{"compound": "monoclinic ordered Ge₀.₅Si₂.₅N₄", "space_group": "Pm, No. 6", "system": "+3% (001) biaxial strain, out-of-plane dimension fixed", "method": "GFN1-xTB (tight binding)", "calculated band gap [eV]": 3.2}
{"compound": "HfTaNiSi2", "space_group": "I-4m2", "method": "DFT (PBEsol)", "density of states within about 0.2 eV of the Fermi level [states/eV per atom]": 0.864}
{"compound": "TiTaCo6", "space_group": "P4/mmm", "system": "+2.25% shear strain between [110] and [001]", "method": "DFT-LDA", "density of states within about 0.2 eV of the Fermi level [states/eV per atom]": 1.118, "energy relative to the unstrained cell [meV/atom]": 3.287, "shear stress [GPa]": 4.234}
{"compound": "tetragonal ordered Ge₂.₅Si₀.₅N₄", "space_group": "I4̄, No. 82", "system": "under biaxial strain of -2.4% in the (001) plane", "method": "DFT (PBEsol)", "lattice constant a [Å]": 6.607, "lattice constant c [Å]": 6.900, "density [g/cm³]": 5.549, "mean distance to the nearest neighbour [Å]": 1.798, "shortest distance from N to its first shell of neighbours [Å]": 1.751, "longest distance from N to its first shell of neighbours [Å]": 1.852}
{"compound": "orthorhombic Ga₂In₃YN₆", "space_group": "Amm2, No. 38", "method": "PET-OMAD-S (machine-learned potential)", "energy of formation [eV per atom]": -0.2}
{"compound": "rhombohedral magnesium tin nitride (MgSnN₂)", "space_group": "R3m, No. 160", "method": "HSE06 hybrid DFT", "calculated band gap [eV]": 0.6, "measured": "MgSnN2 (alloy, Fm-3m): band gap = 2.3 eV"}
{"compound": "SiGe3C4", "space_group": "P-43m", "method": "DFT (PBEsol)", "remark": "without LO-TO splitting", "top optical phonon [cm⁻¹]": 779}
{"compound": "cubic ordered Mg₀.₇₅Zn₀.₂₅O", "space_group": "Pm3̄m, No. 221", "system": "-1.2% uniaxial strain parallel to [111]", "method": "LDA+U", "volume [Å³ per atom]": 9}
{"compound": "TiW6", "space_group": "Fmmm", "system": "+2.4% biaxial strain in the (001) plane", "method": "PET-OMAD-S (machine-learned potential)", "energy relative to the unstrained cell [meV/atom]": 21.37, "mean in-plane stress, positive in tension [GPa]": 8.802}
{"compound": "Cu6STeCl2", "space_group": "C2", "method": "DFT (PBE)", "energy of formation [eV per atom]": -0.1}
{"compound": "HfZrMo4N6", "space_group": "P312", "system": "-1% biaxial strain in the (0001) plane", "method": "r²SCAN+SOC", "density of states within about 0.4 eV of the Fermi level [states/eV per atom]": 0.295}
{"compound": "orthorhombic BiPb₂TaO₆", "space_group": "Pmm2, No. 25", "method": "DFT (PBE)", "remark": "without LO-TO splitting", "top optical phonon [cm⁻¹]": 811}
{"compound": "triclinic In₂Al₂SbPAs₂", "space_group": "P1, No. 1", "system": "P1 atomic arrangement with 67% mixed pairs", "method": "HSE06@PBE", "calculated band gap [eV]": 1.2}
{"compound": "Pb2RuTaO6", "space_group": "Pmm2", "method": "DFT (PBEsol)", "remark": "doubtful: it includes the strain energy of another functional's geometry", "energy of formation [eV per atom]": -1.8}
{"compound": "trigonal In₃Ga₃Al₂P₈", "space_group": "P3m1, No. 156", "method": "PET-OMat-S (machine-learned potential)", "energy of formation [eV per atom]": -0.4}
{"compound": "cubic sodium molybdate (Na₂MoO₄)", "space_group": "Fd3̄m, No. 227", "system": "under biaxial strain of +2% in the (001) plane", "method": "DFT (PBEsol)", "calculated smallest direct gap [eV]": 4.430, "measured": "unstrained Na2MoO4 (Fd-3m): optical gap = 4.57 eV (absorption edge from [F(R)hv]^2 plot, UV-Vis diffuse reflectance)"}
{"compound": "tetragonal CuGaBTe₄", "space_group": "I4̄, No. 82", "system": "-1% uniaxial strain parallel to [001]", "method": "DFT (PBEsol)", "density of states within about 0.2 eV of the Fermi level [states/eV per atom]": 0.396}
{"compound": "Bi", "space_group": "P4/nmm", "system": "at 3 GPa", "method": "DFT-LDA", "volume [Å³ per atom]": 31, "measured": "Bi (R-3m) at ambient pressure: volume = 34.99 Å³/atom (4 K, diffraction)"}
{"compound": "monoclinic Ag₂AuIn₃Sn₂", "space_group": "Pm, No. 6", "method": "DFT (PBE)", "volume [Å³ per atom]": 25}
{"compound": "cubic tin (Sn)", "space_group": "Pm3̄m, No. 221", "system": "Pm-3m starting model", "method": "r²SCAN+D3(BJ)", "density of states within about 0.4 eV of the Fermi level [states/eV per atom]": 0.545}
{"compound": "orthorhombic PdAuSn₈", "space_group": "C222, No. 21", "method": "DFT (PBE)", "remark": "doubtful", "density of states within about 0.2 eV of the Fermi level [states/eV per atom]": 0.441}
{"compound": "trigonal B₂NP", "space_group": "P3m1, No. 156", "method": "r2SCAN meta-GGA", "energy of formation [eV per atom]": -0.3}
{"compound": "monoclinic tin dioxide (SnO₂)", "space_group": "C2, No. 5", "system": "under biaxial strain of -1% in the (001) plane", "method": "DFT (PBEsol)", "longest distance from O to its first shell of neighbours [Å]": 1.969, "strain normal to the (001) plane [%]": 1.081}
{"compound": "TiRuCo2Si8", "space_group": "P2/m", "system": "at 4 GPa", "method": "r2SCAN meta-GGA", "volume [Å³ per atom]": 14}
{"compound": "hexagonal ordered GaSe₀.₅S₀.₅", "space_group": "P6̄m2, No. 187", "method": "PET-OMat-S+D3(BJ) (machine-learned potential)", "volume [Å³ per atom]": 23}
{"compound": "trigonal PbSi₃C₂Ge₂", "space_group": "P3m1, No. 156", "system": "at a pressure of 2 GPa", "method": "rev-vdW-DF2", "volume [Å³ per atom]": 16}
{"compound": "orthorhombic ordered NbAs₀.₅P₀.₅", "space_group": "Imm2, No. 44", "system": "+0.5% uniaxial strain parallel to [100]", "method": "DFT (PBE)", "lattice constant a [Å]": 3.402, "lattice constant b [Å]": 3.426, "lattice constant c [Å]": 11.59, "density [g/cm³]": 7.172, "mean distance to the nearest neighbour [Å]": 2.569, "shortest distance from As to its first shell of neighbours [Å]": 2.617}
{"compound": "rhombohedral MgGa₂N₂", "space_group": "R3̄m, No. 166", "method": "PBE+D3", "hole mass (harmonic mean over directions) [m_e]": 0.298}
{"compound": "orthorhombic V₇WCN₅", "space_group": "Amm2, No. 38", "system": "[100], [010] shear strain component = +5.4%", "method": "SevenNet-0 (machine-learned potential)", "energy relative to the unstrained cell [meV/atom]": 10.85, "shear stress [GPa]": 6.588}
{"compound": "ZB gallium arsenide", "system": "[110], [001] shear strain component = +3%", "method": "MACE-MPA-0 (machine-learned potential)", "remark": "without LO-TO splitting", "top optical phonon [cm⁻¹]": 250, "measured": "unstrained GaAs (F-43m): highest zone-centre phonon = 269 cm⁻¹ (far-infrared ellipsometry)"}
{"compound": "orthorhombic silica (SiO₂)", "space_group": "Pna2₁, No. 33", "method": "non-SCC DFTB (tight binding)", "volume [Å³ per atom]": 14, "measured": "SiO2 (P3121): volume = 12.56 Å³/atom (diffraction)"}
{"compound": "orthorhombic Hf₂ZrAl", "space_group": "Pmm2, No. 25", "system": "under biaxial strain of +1.6% in the (010) plane", "method": "DFT (PBE)", "density of states within about 0.2 eV of the Fermi level [states/eV per atom]": 0.893, "mean Fermi velocity [10⁵ m/s]": 2.685, "energy relative to the unstrained cell [meV/atom]": 5.071, "mean in-plane stress, positive in tension [GPa]": 2.429}